According to DFT-HSE06, BaB2GeO6 (R-3) has a calculated band gap of 6.1 eV.

According to DFT-r2SCAN, orthorhombic ZrIn2 (Fddd, orthorhombic) has a calculated band gap of 0.0 eV.

According to DFT-r2SCAN, monoclinic Cs4AuLiAs2 (C2/m, monoclinic) has a calculated band gap of 1.3 eV.

According to BEEF-vdW, orthorhombic IrSn (Cmcm, orthorhombic) has a calculated band gap of 0.0 eV.

According to GW (G₀W₀@HSE06), Be2TeSe (Cmmm) has a calculated band gap of 3.7 eV.

According to SOGGA11, hexagonal ScAg5 (P-62m, hexagonal) has a calculated band gap of 0.0 eV.

At the r2SCAN+D4 level, rhombohedral indium(II) telluride (R-3m, rhombohedral) shows a calculated band gap of 0.7 eV. As measured, InTe (I4/mcm) has a band gap of 0.22 eV (polycrystal, optical absorption).

At the r2SCAN+D3(BJ) level, In2TeSe (R3m) shows a calculated band gap of 0.5 eV.

At the TASK level, hexagonal ordered W0.75Mo0.25Te2 (P-6m2, hexagonal) shows a calculated band gap of 1.0 eV.

At the r2SCAN+rVV10+SOC level, TaNbAsP3 (P1) shows a calculated band gap of 0.0 eV.

At the HISS level, orthorhombic K2TaNbO6 (Imm2, orthorhombic) shows a calculated band gap of 4.2 eV. In the lab, KTa0.5Nb0.5O3 (alloy) shows a band gap of 3.6 eV.

At the DFT-HSE06 level, rhombohedral KNbO3 (R3m) shows a calculated band gap of 3.9 eV.

At the DFT-PBEsol level, Mg4Se3O5 (R3) shows a calculated band gap of 1.4 eV.

According to GW (G₀W₀@r2SCAN), tetragonal CsIn2ClBr2 (I4/mmm, tetragonal) has a calculated band gap of 3.5 eV.

At the AM05 level, rhombohedral SrBaAsCl (R3m, rhombohedral) shows a calculated band gap of 1.3 eV.

At the DFT-HSE06 level, orthorhombic Swarts reagent (Cmcm, orthorhombic) shows a calculated band gap of 5.1 eV. Experiment gives SbF3 (Ama2) an optical gap of 4.3 eV (UV-vis-NIR absorption edge).

According to CAM-B3LYP, trigonal Hg3Mg3Se5Te (P3m1, trigonal) has a calculated band gap of 3.2 eV.

According to DFT-r2SCAN, Sr3Ti2SnO9 (P-3m1) has a calculated band gap of 3.0 eV.

At the HLE17 level, monoclinic Zn5CdTe5Se (Cm, monoclinic) shows a calculated band gap of 1.4 eV.

At the RS-DDH level, monoclinic CsKAuAs (P21/m, monoclinic) (at 2 gigapascals) shows a calculated band gap of 1.6 eV.

At the HSE03 level, rhombohedral Ti2InN (R-3m, rhombohedral) shows a calculated band gap of 0.0 eV. In experiments on Ti2InN (Cr2AlC type, P63/mmc), the band gap is 0 eV (a metal, no gap).

At the HSEsol level, tetragonal VCo3Al2 (P4/mmm, tetragonal) (using the VCo3Ga2 cell parameters) shows a calculated band gap of 0.0 eV.

At the DFT-HSE06 level, tetragonal Sr3MgAg2 (P4/mmm, tetragonal) shows a calculated band gap of 0.0 eV.

According to DD-RSH-CAM, Ge2SiN4 (Fd-3m) has a calculated band gap of 3.7 eV.

According to revPBE0+SOC, rhombohedral HgSc4As4Se (R3m, rhombohedral) (+1.5% uniaxial strain parallel to [11-20]) has a calculated band gap of 2.7 eV.

According to DFT-PBEsol, orthorhombic TiRu3Al2 (Cmmm, orthorhombic) has a calculated band gap of 0.0 eV.

At the HISS+SOC level, trigonal Mo3SnS7Te (P3m1, trigonal) (+0.5% uniaxial strain parallel to [1-100]) shows a calculated band gap of 0.0 eV.

According to HISS, orthorhombic Li3Cl2At (Imm2, orthorhombic) has a calculated band gap of 4.5 eV.

At the BLYP level, rhombohedral Sr3In4O9 (R3, rhombohedral) (using the Sr3Lu4O9 cell parameters) shows a calculated band gap of 1.6 eV.

According to HSE12s, Ti3MoCuNi (I4/mmm) has a calculated band gap of 0.0 eV.

At the DFT-HSE06 level, monoclinic Ba2CaPbS4 (P2/m, monoclinic) shows a calculated band gap of 2.8 eV.

According to GW (G₀W₀@HSE06), monoclinic In3AlP2As2 (Cm, monoclinic) has a calculated band gap of 1.5 eV.